Simulation summary

Al2NP (space group R3m, no. 160) / PBE0 / calculated smallest direct gap 0.908 eV
CsH (space group Pm-3m, no. 221) / HSE06@PBE / calculated smallest direct gap 3.640 eV [experiment: CsH (Fm-3m): band gap 4.4 eV (at zero pressure)]
ReO3-type AlF3, starting from the Pm-3m structure / HSE06@PBE / calculated smallest direct gap 10.53 eV [experiment: AlF3 (R-3c): band gap 11.0 eV (approximate value)]
NaAgPdH4 (space group I-4m2) / PBE (remark: doubtful: the gap is so narrow that the bands may be crossed or inverted) / calculated smallest direct gap 0.916 eV
SnSiO4 (space group Cmmm, no. 65), lattice fixed to that of SnGeO4 / HSE06@PBE / calculated smallest direct gap 2.532 eV
NaCl-type YbSe, +1% (001) biaxial strain / PBEsol (remark: 4f levels left out) / calculated smallest direct gap 2.555 eV
SiGe (space group R3m, no. 160) / HSE06 / calculated smallest direct gap 1.418 eV
MgZnO2 (space group R3m, no. 160), +0.5% (0001) biaxial strain / GW (G0W0@PBEsol) / calculated smallest direct gap 3.224 eV [experiment: MgZnO2 (alloy, P63mc): band gap 4.5 eV (film)]
SnS, atomically thin sheet, -0.75% equibiaxial in-plane strain / r2SCAN (remark: doubtful: it relaxed to a cell whose proportions differ from the given one's by over 8%) / calculated smallest direct gap 2.010 eV
SnPtS4 (space group P-3m1, no. 164) / mBJ / calculated smallest direct gap 1.796 eV
Sn3SiC4 (space group P-43m, no. 215), +1.6% biaxial strain parallel to (001), zero out-of-plane strain / LAK / calculated smallest direct gap 1.955 eV
KNa2AuO2 (space group I4mm, no. 107) / GW (G0W0@PBE) (remark: doubtful: the step to a band edge, which was taken from another method's bands, may not hold here) / calculated smallest direct gap 4.022 eV
In2Al3As4Sb (space group R3m, no. 160) / PBE0 / calculated smallest direct gap 1.841 eV
AlTaO4 (space group C2/c), +0.75% biaxial strain in the (001) plane / HSE06@PBE / calculated smallest direct gap 5.361 eV
HfZrSi2O8 (space group I-4, no. 82), +2% axial strain along [001] at fixed cross-section / HSE06 / calculated smallest direct gap 6.343 eV
BiTeCl (space group P6_3mc, no. 186) / rVV10 / calculated smallest direct gap 1.008 eV [experiment: band gap 0.77 eV (an absorption edge that doping may raise slightly, at 5 K, by infrared transmission, on thin flakes)]
rhombohedral Al4C3, -1.5% (0001) biaxial strain / LDA / calculated smallest direct gap 2.100 eV
hexagonal WO3 (space group P6/mmm, no. 191), uniaxial strain ε = -1% along [11-20] / HSE06@PBE / calculated smallest direct gap 2.913 eV [experiment: unstrained WO3 (P21/c): smallest direct gap 3.5 eV (direct optical gap, photoelectrochemical)]
Sc2GaAlO6 (space group Cm, no. 8), -3% axial strain along [010] at fixed cross-section / PBE / calculated smallest direct gap 2.886 eV
chalcopyrite AgAlTe2, +2.25% biaxial strain parallel to (001), zero out-of-plane strain / PW91 / calculated smallest direct gap 0.852 eV [experiment: unstrained AgAlTe2 (I-42d): band gap 2.27 eV (300 K, room-temperature measurement quoted from Tell et al.)]
Sn5ZnO6 (space group P4mm) / PBE0@PBE / calculated smallest direct gap 2.683 eV
berlinite (AlPO4), -0.8% (0001) biaxial strain / PBE0@PBE / calculated smallest direct gap 8.514 eV
Rb3InO2 (space group R-3c, no. 167) / WC (remark: doubtful: the gap is so narrow that the bands may be crossed or inverted) / calculated smallest direct gap 0.162 eV
WMoS4 (space group P-6m2, no. 187), P = 1.5 GPa / LDA / calculated smallest direct gap 1.583 eV [experiment: Mo0.5W0.5S2 (alloy, 2H, P63/mmc) at ambient pressure: smallest direct gap 1.94 eV (80 K, reflectance spectroscopy)]